C<sub>8</sub>La in #191, (10-11) face, 12.7 Å thick film
functional: r²SCAN
surface formation energy: 1.4 J/m²

C<sub>2</sub>Mg in #136, (110) face, 11.1 Å thick film
functional: HSE06
surface formation energy: 0.7 J/m²

Ge<sub>2</sub>Pd<sub>6</sub>Sb in #189, (10-10) face, 18.5 Å thick film
functional: HSE03
near-Fermi-level density of states (DOS, window half-width ≈ 0.2 eV): 0.175 states/eV per atom

Ag<sub>4</sub>Al<sub>2</sub>La, slab model of the (100) surface, slab thickness of about 10 Å, indexed in the ordered cell, Ag atoms nearest the surface replaced with Li
functional: PBEsol
E<sub>vac</sub> − E<sub>F</sub>: 2.9 eV

AsGe<sub>2</sub>Pd<sub>6</sub> in #157, Pb<sub>Ge</sub>, 1 of 12 replaced
functional: r²SCAN
ΔE<sub>sub</sub>: 0.8 eV

Cl<sub>2</sub>CuLi<sub>4</sub>N in #71, (100) face, 3.6 Å thick film
functional: PBEsol
EA: 2.8 eV

BeZnGe2As4 in I-42m, (100) surface, 11.1 Å film
functional: HISS
calculated bandgap: 0.2 eV

Al<sub>9</sub>BaPd<sub>2</sub> in #191, Al<sub>Pd</sub><sup>0</sup>, relative to the pure elements, supercell of 24 atoms
functional: r²SCAN
defect formation enthalpy ΔH<sub>f</sub>: 3.5 eV

ordered CdS<sub>0.2</sub>Te<sub>0.8</sub> in #8, Se<sub>Te</sub> (site 2 of 4), 1 of 12 replaced
functional: LDA
remark: doubtful: it includes the strain energy of another functional's geometry
ΔE<sub>sub</sub>: -0.4 eV

Se<sub>2</sub>Zr in #166, isolated sheet, 4L
functional: HSE06+D3
EA: 5.1 eV
observed: Se2Zr (P-3m1): electron affinity = 5.02 eV ((001) face, photoemission threshold minus known band gap)

GeTi<sub>2</sub> in #194
functional: PBEsol
ΔE<sub>f</sub>: -0.6 eV/atom

RbAuS2 in P4/mbm
functional: LDA
remark: doubtful: it includes the strain energy of another functional's geometry
ΔE<sub>f</sub>: -0.7 eV/atom

ordered Cs<sub>1.5</sub>Rb<sub>0.5</sub>PdSe<sub>2</sub> in #8
functional: PBEsol
ΔE<sub>f</sub>: -0.9 eV/atom

Al<sub>3</sub>CuNi<sub>3</sub>Pt in #99, Pd<sub>Pt</sub>, 1 of 4 replaced
functional: OFR2
remark: doubtful: it includes the strain energy of another functional's geometry
ΔE<sub>sub</sub>: 0.1 eV

Ga<sub>4</sub>In<sub>2</sub>S<sub>3</sub>Te<sub>3</sub> in #8, isolated sheet, layer count 1
functional: r2SCAN+D3(BJ)-ATM
electron band mass: 0.29 m_e

O<sub>6</sub>SnV<sub>2</sub> in #162, Li<sub>i</sub><sup>0</sup>, 27 atoms/cell
functional: WC
near-Fermi-level density of states (DOS, window half-width ≈ 0.4 eV): 0.412 states/eV per atom
DOS spin polarization near E<sub>F</sub>: 84.49 %
cell spin magnetic moment: 6.876 μB
largest atomic spin magnetic moment: 0.831 μB

SrIrCoSi2 in I-4m2
functional: r²SCAN
volume: 17 Å³ per atom

Ba2Pd6SiP in R-3m, neutral C interstitial, 30-atom cell
functional: r²SCAN
near-Fermi-level density of states (DOS, window half-width ≈ 0.4 eV): 0.320 states/eV per atom

BeHg<sub>5</sub>Te<sub>6</sub> in #8
functional: SCAN+rVV10
remark: doubtful: it includes the strain energy of another functional's geometry
ΔE<sub>f</sub>: -0.2 eV/atom

MgZn<sub>2</sub>Zr in #123, (110) face, 4.4 Å thick film
functional: r²SCAN
mean NN distance: 2.774 Å
height difference between the highest and lowest nuclei in the film: 3.033 Å
minimum nearest-neighbour distance: 2.762 Å

Ca<sub>3</sub>Mg<sub>4</sub> in #176
functional: r2SCAN+D3(BJ)
volume: 30 Å³ per atom

AgIn<sub>2</sub>Nb in #123, Li<sub>Ag</sub>, 1 of 8 replaced
functional: PBEsol
ΔE<sub>sub</sub>: -0.3 eV

MgZn2-type Ag<sub>2</sub>K, (10-10) face, 14.9 Å thick film
functional: HSE06
near-Fermi-level density of states (DOS, window half-width ≈ 0.2 eV): 0.270 states/eV per atom

orthorhombic CuO<sub>2</sub>Sr, (100) face, 7.2 Å thick film
functional: HSE06
near-Fermi-level density of states (DOS, window half-width ≈ 0.2 eV): 0.225 states/eV per atom

CoAl6Ge2 in P-62m
functional: SOGGA
remark: doubtful: it includes the strain energy of another functional's geometry
ΔE<sub>f</sub>: -0.2 eV/atom

Mg2Ni3As in R-3m, neutral As-on-Ni antisite, 24-atom cell, from the pure elements
functional: LDA
remark: doubtful: it includes the strain energy of another functional's geometry
defect formation enthalpy ΔH<sub>f</sub>: 0.9 eV

A15 PdTi<sub>3</sub>, vanadium incorporated on the titanium sublattice, 1 of 24 replaced
functional: PBEsol
near-Fermi-level density of states (DOS, window half-width ≈ 0.4 eV): 1.274 states/eV per atom

Cu<sub>4</sub>MnTe<sub>4</sub> in #121
functional: HSE06
near-Fermi-level density of states (DOS, window half-width ≈ 0.2 eV): 0.348 states/eV per atom
DOS spin polarization near E<sub>F</sub>: 30.39 %
largest atomic spin magnetic moment: 4.251 μB

GaAl2B2P4N in Imm2
functional: TM
remark: doubtful
orientationally averaged effective hole mass (harmonic average): 0.427 m_e

NiPd<sub>2</sub> in #12
functional: r²SCAN
near-Fermi-level density of states (DOS, window half-width ≈ 0.4 eV): 0.838 states/eV per atom
DOS spin polarization near E<sub>F</sub>: -55.71 %
largest atomic spin magnetic moment: 1.147 μB

Al<sub>5</sub>NbNi<sub>2</sub> in #139, (100) face, 9.8 Å thick film
functional: r²SCAN
mean NN distance: 2.472 Å
height difference between the highest and lowest nuclei in the film: 8.096 Å
minimum nearest-neighbour distance: 2.325 Å

InSbSe<sub>3</sub> in #62
functional: HSE06
calculated bandgap: 1.5 eV
observed: band gap = 0.92 eV (optical measurement)